When Mo3ReS4Se4 (space group P3m1) is calculated with DFT-LDA, the density of states within about 0.4 eV of the Fermi energy is 0.263 states/eV per atom.
We ran GFN1-xTB (tight binding) on ordered Si₀.₅Sn₀.₅ (space group P6₃mc, no. 186) and found that its volume is 27.5 Å^3/atom.
When Ba₂ScTaO₆ (space group P4/mmm, no. 123) (ordering with P4/mmm symmetry, 67% of pairs unlike) is calculated with RPBE (remark: doubtful: it includes the strain energy of another functional's geometry), the energy per atom referenced to the Pmm2 atomic arrangement is -34.70 meV/atom.
When Cd₅Al₃ (space group F222, no. 22) is calculated with PET-OMat-S (machine-learned potential), the volume is 20.6 Å^3/atom.
When GdErV2O8 (space group I-4m2) is calculated with r2SCAN meta-GGA, the total magnetic moment per atom is 0.83 μ_B/atom.
When TiWO5 (space group Pmm2) is calculated with SevenNet-0 (machine-learned potential), the volume is 13.6 Å^3/atom.
We ran r2SCAN meta-GGA on NbVO₄ (space group Cmmm, no. 65) (+1.5% strain applied along the [001] axis) and found that its volume is 11.0 Å^3/atom.
When ordered GaP₀.₃₇₅As₀.₆₂₅ (space group P2, no. 3) (-0.75% strain applied along the [100] axis) is calculated with DFT (PBEsol), the directional harmonic mean hole mass ⟨1/mh*⟩⁻¹ is 0.135 m₀, the energy relative to the unstrained structure is 0.524 meV/atom and the longitudinal stress in uniaxial tension (+) or compression (−) is -0.929 GPa.
We ran DFT (PBE) on WCO4 (space group F-43m) (at 1.5 GPa) and found that its density of states within about 0.2 eV of the Fermi energy is 0.620 states/eV per atom.
When Sr₂SBr₂ (space group Ibam, no. 72) is calculated with DFT-LDA (remark: doubtful: it relaxed to a cell whose proportions differ from the given one's by over 8%), the enthalpy of formation is -2.46 eV per atom.
When HfNbC₂ (space group P4/mmm, no. 123) is calculated with DFT (PBE), the elastic constant C13 is 107.1 GPa, the elastic constant C33 is 616.8 GPa, the elastic constant C44 is 177.9 GPa, the ħω_p (directional average) is 6.031 eV, the basal-plane Drude plasma energy ħω_p is 5.808 eV and the Drude plasma frequency for light polarized along c is 6.455 eV.
When HfSnO₄ (space group R3̄m, no. 166) (at 2.5 GPa) is calculated with DFT (PBEsol), the volume is 10.7 Å^3/atom.
We ran PET-OMat-S+D3(BJ) (machine-learned potential) on Al₂O₃ (space group Pna2₁, no. 33) and found that its volume is 9.1 Å^3/atom. Experiment gives Al2O3 (Pna21) a volume of 9.03 Å³/atom (diffraction).
We ran MACE-MPA-0 (machine-learned potential) on Mo₅Ag (space group P2/m, no. 10) and found that its volume is 16.0 Å^3/atom.
When Ba₂InSbO₆ (space group P4/mmm, no. 123) is calculated with r2SCAN meta-GGA, the calculated direct gap Eg,dir is 1.650 eV.
We ran DFT (PBEsol) on CdSnGe₂O₄ (space group I4mm, no. 107) and found that its calculated energy band gap is 0.23 eV.
We ran DFT (PBEsol) on In3AlO6 (space group Cm) (remark: doubtful) and found that its directional harmonic mean hole mass ⟨1/mh*⟩⁻¹ is 3.082 m₀.
When D022 VPd₃ (space group I4/mmm, no. 139) (in the TaPd₃ lattice) is calculated with revTPSS, the density of states within about 0.2 eV of the Fermi energy is 0.827 states/eV per atom, the average Fermi velocity is 3.079 10⁵ m/s, the spin polarization near EF is 38.20 % and the largest local magnetic moment (spin contribution) is 0.805 Bohr magnetons.
We ran revTPSS on YAl2BN4 (space group P3m1) and found that its calculated energy band gap is 1.83 eV.
When Sn₂GeSiO₈ (space group P2/m, no. 10) ((001) biaxial strain, ε = +4.5%) is calculated with MACE-MPA-0 (machine-learned potential), the volume is 11.1 Å^3/atom.
When C15 YIr2 (space group Fd-3m) (-0.5% biaxial strain in the (001) plane) is calculated with vdW-DF, the calculated energy band gap is 0.00 eV. Measurements on unstrained YIr2 (Fd-3m) find a band gap of 0 eV (a metal, no gap).
We ran DFT-LDA on K2ClI (space group R-3m) (remark: without LO-TO splitting) and found that its maximum zone-center phonon frequency (no LO-TO splitting) is 151 cm^-1.
When Ag₄FCl₃ (space group P4/mmm, no. 123) ((110) biaxial strain, ε = -0.5%) is calculated with PBE+D3(BJ), the directional harmonic mean hole mass ⟨1/mh*⟩⁻¹ is 0.664 m₀.
When GdAgOSe (space group I4₁md, no. 109) is calculated with SevenNet-l3i5 (machine-learned potential), the volume is 20.2 Å^3/atom.
When Sb2Se2Te (space group R-3m) (-1% biaxial strain in the (0001) plane) is calculated with PET-MAD-S 1.6+D3(BJ) (machine-learned potential), the lowest zone-centre optic mode frequency (negative when imaginary) is 62.25 cm^-1.
We ran DFT (PBEsol) on HfWO₅ (space group I4mm, no. 107) (remark: doubtful: it includes the strain energy of another functional's geometry) and found that its enthalpy of formation is -2.68 eV per atom.
When BaSrZr₂O₆ (space group Pmm2, no. 25) (+3% strain applied along the [001] axis) is calculated with DFT-LDA (remark: doubtful), the directional harmonic mean hole mass ⟨1/mh*⟩⁻¹ is 2.232 m₀.
We ran HSE06@PBE on PbBrI (space group P3m1, no. 156) and found that its calculated energy band gap is 3.08 eV.
When Li₅V₂O₆ (space group Cc, no. 9) is calculated with PBE+U, the volume is 9.4 Å^3/atom.
We ran DFT (PBE) on Cd₄Zn₃Te₇ (space group Imm2, no. 44) and found that its unit cell dimension a is 4.543 Å, its b lattice parameter is 32.01 Å, its unit cell dimension c is 6.400 Å, its density is 5.492 g cm⁻³ and its average nearest-neighbor distance is 2.750 Å.
We ran DFT (PBE) on ordered Hg₀.₅Zn₀.₅Te (space group R3m, no. 160) ((112̄0) biaxial strain, ε = +2.4%) and found that its unit cell dimension a is 4.599 Å, its unit cell dimension c is 22.81 Å, its density is 6.348 g cm⁻³, its average nearest-neighbor distance is 2.759 Å, its shortest center-to-vertex distance in the Hg coordination polyhedron is 2.863 Å and its maximum first-shell bond length around mercury is 2.896 Å.
We ran SevenNet-0 (machine-learned potential) on K₂SnF₆ (space group P3̄m1, no. 164) and found that its enthalpy of formation is -2.72 eV per atom.